DFT results

Crystal & Space group & Method & Heat of formation [eV atom⁻¹] & observed \\
\hline
Hf3Te2 & I4/mmm, #139 & r2SCAN+rVV10 & -0.71 & - \\
CaNaO6TaTi & Pc, #7 & r2SCAN & -3.16 & - \\
Cd2Se3Zn & Imm2, #44 & r2SCAN+rVV10 & -0.75 & - \\
Al3Sr2Zn & Cm, #8 & PBEsol & -0.26 & - \\
BaOsSi & P4/nmm, #129 & vdW-DF3-opt2 & -0.37 & - \\
forsterite (Mg2O4Si) & - & r2SCAN & -3.08 & formation enthalpy -2178 kJ/mol (forsterite, 298 K) \\
HfGeSe & P4/nmm & r2SCAN & -1.04 & - \\
F6KMoTl2 & Fm-3m, #225 & r2SCAN+U & -2.52 & - \\
LaOSn & P4/nmm, #129 & r2SCAN & -2.36 & - \\
Ge2Te3 & C2, #5 & HSE06+D3 & 0.00 & - \\
Ca3Rh4Ga4 & I-43m & PBEsol & -0.66 & - \\
Bi6O12Ta & R-3, #148 & r2SCAN & -1.58 & - \\
Heusler Fe2GeMn & - & r2SCAN & 0.01 & - \\
AuK3Te & Pnma, #62 & r2SCAN & -0.78 & - \\
NaTlS2 & R-3m & r2SCANh & -0.69 & - \\
GaNTa3 & Cmcm, #63 & r2SCAN & -0.72 & - \\
MgN4Ti3 & Cmmm, #65 & r2SCAN & -1.77 & - \\
Ba2Ag3InSn4 & P-4m2 & r2SCAN & -0.45 & - \\
PSr2 & R-3m, #166 & r2SCAN & -1.02 & - \\
InSc3Se6 & R3, #146 & r2SCAN & -1.59 & - \\
Au3Pd & I4/mmm, #139 & r2SCAN & -0.09 & Au3Pd (alloy, Fm-3m): formation enthalpy -32 kJ/mol, or -0.082 eV/atom (298 K, direct reaction calorimetry) \\
GePt5 & C2/m, #12 & r2SCAN & -0.20 & - \\
ScZr2Bi & Cmcm & r2SCAN & -0.31 & - \\
Ca2CoO7Si2 & P-421m, #113 & r2SCAN+U & -3.00 & - \\